Simulation summary

Formula & Space group & System & Method & Remark & Result & observed \\
\hline
ordered W1.5Mo1.5Pt & P-4m2 & - & EAM (force field) & - & lowest zone-center optical phonon frequency (negative if imaginary) 63.55 cm⁻¹ & - \\
iron monoarsenide & I41md & - & rev-vdW-DF2 & - & calculated energy gap 0.00 eV & FeAs (Pnma): band gap 0 eV (metallic, no gap) \\
Au2WSe & R-3m & - & HISS & - & calculated energy gap 0.00 eV & - \\
GeZrF6 & Cmme & - & r²SCAN & - & heat of formation -3.34 eV/atom & - \\
BeSc2SiN4 & I-42m & lattice parameters set to BeAl2SiN4 values & mBJ & - & reciprocal of the direction-averaged inverse hole effective mass 1.394 m0 & - \\
Fe9Al2Ga & C2/m & Immm order & HSEsol & doubtful: the cells may be in different spin or electronic states, so their differences needn't come from the stated change & DOS within ~0.4 eV of EF 0.402 states/eV per atom; spin polarization near EF -43.62 %; maximum local spin moment 2.927 Bohr magnetons & - \\
Cs2HfI3Cl3 & Fmm2 & - & evGW0@r2SCAN & - & calculated energy gap 5.16 eV & - \\
L12 Fe3Ga & - & uud state & PBEsol+SOC & - & magnetic moment per atom 0.45 Bohr magnetons per atom & - \\